{"compound": "Mg6Pd2Zn", "space_group": "P-3m1, trigonal", "method": "r2SCAN meta-GGA", "atomic volume [A^3/atom]": 17.8}
{"compound": "V4O3F9", "space_group": "P1, triclinic", "method": "r2SCAN+U", "atomic volume [A^3/atom]": 12.5}
{"compound": "Sr2ScAu4Ga3", "space_group": "P-4m2, tetragonal", "method": "r2SCAN meta-GGA", "atomic volume [A^3/atom]": 22.1}
{"compound": "SrNdCuSe2S", "space_group": "Cmcm, orthorhombic", "method": "r2SCAN meta-GGA", "atomic volume [A^3/atom]": 24.5}
{"compound": "V12GaAs3", "space_group": "Pmmm, orthorhombic", "method": "r2SCAN meta-GGA", "atomic volume [A^3/atom]": 13.1}
{"compound": "Ni5Rh4", "space_group": "I4/mmm", "method": "r2SCAN meta-GGA", "atomic volume [A^3/atom]": 12.2}
{"compound": "RbYb(SO4)2", "space_group": "P2/c, monoclinic", "method": "r2SCAN meta-GGA", "atomic volume [A^3/atom]": 14.2}
{"compound": "Na2TlRhO4", "space_group": "P2/m, monoclinic", "method": "r2SCAN meta-GGA", "atomic volume [A^3/atom]": 12.1}
{"compound": "CaRhPd2In4", "space_group": "R-3m, rhombohedral", "method": "r2SCAN meta-GGA", "atomic volume [A^3/atom]": 21.2}
{"compound": "LiTlCoF6", "space_group": "P42nm, tetragonal", "method": "r2SCAN+U", "atomic volume [A^3/atom]": 12.5}
{"compound": "SrW8O24", "space_group": "I-42m, tetragonal", "method": "r2SCAN+U", "atomic volume [A^3/atom]": 13.6}
{"compound": "FeNiRuAl", "space_group": "F-43m, cubic", "method": "r2SCAN meta-GGA", "atomic volume [A^3/atom]": 12.5}
{"compound": "C8H17N5O5Zn", "space_group": "C2", "method": "r2SCAN+rVV10", "atomic volume [A^3/atom]": 8.3}
{"compound": "Sr4CaAl9", "space_group": "R-3m, rhombohedral", "method": "r2SCAN meta-GGA", "atomic volume [A^3/atom]": 24.8}
{"compound": "Ra2InNbO6", "space_group": "Fm-3m, cubic", "method": "r2SCAN meta-GGA", "atomic volume [A^3/atom]": 14.8}
{"compound": "Mg4Zn3", "space_group": "R-3", "method": "r2SCAN meta-GGA", "atomic volume [A^3/atom]": 18.1}
{"compound": "Li3PrP2", "space_group": "P-3m1", "method": "r2SCAN meta-GGA", "atomic volume [A^3/atom]": 17.4}
{"compound": "Li4Mn3Cr(PO4)4", "space_group": "Pm, monoclinic", "method": "r2SCAN+U", "atomic volume [A^3/atom]": 10.7}
{"compound": "InPTe4", "space_group": "P-42c, tetragonal", "method": "r2SCAN+rVV10", "atomic volume [A^3/atom]": 37.1}
{"compound": "CoFeP4O12", "space_group": "C2/c", "method": "r2SCAN+U", "atomic volume [A^3/atom]": 12.1}
{"compound": "Sc2ZnIn3", "space_group": "Fmmm", "method": "r2SCAN meta-GGA", "atomic volume [A^3/atom]": 21.2}
{"compound": "DyWB4", "space_group": "Pbam, orthorhombic", "method": "r2SCAN meta-GGA", "atomic volume [A^3/atom]": 10.6}
{"compound": "Lu2PdO4", "space_group": "Cmce", "method": "r2SCAN meta-GGA", "atomic volume [A^3/atom]": 12.6}
{"compound": "Ce2Co7B3", "space_group": "P6/mmm", "experiment": "volume = 11.88 Å³/atom (diffraction)", "method": "r2SCAN meta-GGA", "atomic volume [A^3/atom]": 11.7}